With GGA-PBE, we obtain for a neutral C vacancy in rhombohedral HfTiC2 in R-3m (28-atom cell) an average outward displacement of the defect's nearest neighbors of 0.095 Å and a maximum change in position of a host atom of 0.135 Å. With PET-OMAD-S (machine-learned potential), we obtain for a Te atom occupying a Sb lattice site (site 1 of 2) in monoclinic In3As2Sb in Pm (1 in 4) a ΔE_sub of -0.44 eV. Calculations on the (11-20) facet of rhombohedral zinc silicon nitride in R3m (7.6 Å film) with GGA-PBE yield an IP of 5.48 eV. Calculations on a neutral Nb vacancy in monoclinic TiNbMoSi6 in P2 (36-atom cell, from the pure elements) with r2SCAN meta-GGA yield an E_form of 3.97 eV. Experiment gives MgZnO2 (alloy, P63mc) a band gap of 4.5 eV (film). Calculations on the (010) facet of orthorhombic MgZnO2 in Pmc21 (17.0 Å film) with DFT-LDA yield a calculated Eg of 1.84 eV. Calculations on the (001) facet of rocksalt barium selenide in Fm-3m (16.4 Å film) with SevenNet-l3i5 (machine-learned potential) yield a surface energy σ of 0.26 J/m^2. Calculations on the (001) facet of orthorhombic CoWP in Pnma (6.7 Å film) with GGA-PBE yield a work function Φ of 4.29 eV. Calculations on hexagonal InGaSe2 in P63mc with DFT-LDA yield a direction-averaged hole mass mh (harmonic mean) of 0.119 m_e.